According to DFT (PBE), perovskite barium zirconium sulfide has a low-frequency dielectric constant of 87.6. When it is measured, the static permittivity is 80 (distorted perovskite (GdFeO3 type), single crystal, impedance spectroscopy).
At the PBE+D3 level, EuIrGe3 [I4mm, #107] shows a formation energy from the elements of -0.65 eV atom⁻¹.
At the r2SCAN+rVV10 level, Bi4GeTe7 [P-3m1] shows a unit-cell edge length a of 4.359 Å and a lattice parameter c of 24.436 Å. In experiments on it, a = 4.348 Å (trigonal).
According to r2SCAN+D3, smithsonite (zinc carbonate) has a formation energy from the elements of -1.59 eV atom⁻¹. As measured, ZnCO3 (R-3c) has a formation enthalpy of -812.78 kJ/mol (298.15 K).